rhombohedral magnesium zinc oxide (MgZnO2) [R-3m, No. 166]
functional: rSCAN
theoretical band gap E_g: 3.08 eV
lab value: MgZnO2 (alloy, P63mc): band gap 4.5 eV (film)

4H-Ge, (0001) face, 20.0 Å film with H-terminated surfaces
functional: rev-vdW-DF2
theoretical band gap E_g: 0.00 eV

AuCuSn2 [P-3m1], (11-20) surface, 8.5 Å film
functional: RPBE
theoretical band gap E_g: 0.00 eV

tetragonal titanium nickel arsenide (TiNi4As2) [P4_2/mnm, No. 136]
functional: PW91
theoretical band gap E_g: 0.00 eV

hexagonal intermetallic NaHg2 [P6/mmm, No. 191], (10-10) face, 9.0-Å-thick slab
functional: PW91
theoretical band gap E_g: 0.00 eV
lab value: bulk NaHg2 (hexagonal, P6/mmm): band gap 0 eV (a metal, no gap)

cubic calcium hydride (CaH2) [Fm-3m, No. 225]
functional: r2SCAN meta-GGA
theoretical band gap E_g: 0.50 eV

GeSi2N4 [P21/m], (010) surface, 4.5 Å film
functional: PBE0@PBE
theoretical band gap E_g: 2.52 eV

Mg2Cd2HgTe2Se3 [P1]
functional: HSE06@PBE
theoretical band gap E_g: 1.66 eV

Mg5S3Se2 [Cm]
functional: HSE06 hybrid DFT
theoretical band gap E_g: 3.88 eV

cubic NaTaO3 [Pm-3m, No. 221]
functional: DFT-LDA
theoretical band gap E_g: 2.22 eV
lab value: NaTaO3 (perovskite): band gap 4.0 eV (undoped photocatalyst)

tetragonal rubidium potassium chloride (RbKCl2) [P4/mmm, No. 123]
functional: HSE06@PBE
theoretical band gap E_g: 6.16 eV

CsCl-type CsH [Pm-3m, No. 221], (110) face, 10.9-Å-thick slab
functional: PBE+D3(BJ)
theoretical band gap E_g: 2.21 eV
lab value: CsH (Fm-3m): band gap 4.4 eV (at zero pressure)

rhombohedral magnesium indium selenide (MgIn2Se4) [R-3m, No. 166], isolated sheet, N = 2 layers
functional: DFT (PBE)
theoretical band gap E_g: 0.59 eV

orthorhombic intermetallic ZnBi [Pbca, No. 61]
functional: WC
theoretical band gap E_g: 0.00 eV

ZrCu2Cd [Fm-3m]
functional: DFT (PBE)
theoretical band gap E_g: 0.00 eV

Cd2Ca2AsPCl2 [Pmm2]
functional: HSE06 hybrid DFT
theoretical band gap E_g: 0.82 eV

rhombohedral Bi2TeSe [R-3m, No. 166], (11-20) face, 4.7-Å-thick slab
functional: PBEsol+D3
theoretical band gap E_g: 0.19 eV

rhombohedral PbSnSTe [R3m, No. 160]
functional: HSE06@PBE
theoretical band gap E_g: 0.50 eV

Al4TeSeS2, isolated sheet
functional: DFT-LDA
theoretical band gap E_g: 1.14 eV

tetragonal barium strontium oxide (BaSrO2) [P4/mmm, No. 123]
functional: HSE06@PBE
theoretical band gap E_g: 3.82 eV

HfZrO4 [Cmmm]
functional: HSE06 hybrid DFT
theoretical band gap E_g: 5.29 eV

VS2 [P-3m1], sheet, 4 layers
functional: rSCAN
theoretical band gap E_g: 0.00 eV

trigonal gallium aluminum nitride (GaAlN2) [P3m1, No. 156]
functional: HSE06@PBE
theoretical band gap E_g: 3.98 eV

rhombohedral magnesium tin arsenide (MgSnAs2) [R3m, No. 160], (11-20) face, 4.3-Å-thick slab
functional: DFT (PBE)
theoretical band gap E_g: 1.26 eV